Calculations on CdS in P63/mmc with LDA yield a theoretical band-gap energy of 0.41 eV. Experiment gives CdS (hexagonal, P63mc) a band gap of 2.42 eV. Calculations on a two-dimensional structure of AlBiS3 in P3m1 (1L nanosheet) with PBE+D3(BJ) yield a theoretical band-gap energy of 1.42 eV. With HSE06@PBE, we obtain for the (100) surface of monoclinic AlGaO3 in C2/m (20.9 Å film) a theoretical band-gap energy of 4.27 eV. In experiments on AlGaO3 (alloy, R-3c), the band gap is 6.45 eV (film, XPS energy-loss onset). Calculations on a two-dimensional structure of O4Sn3Zn in Pmm2 (2 layers thick) with LDA yield a theoretical band-gap energy of 1.20 eV.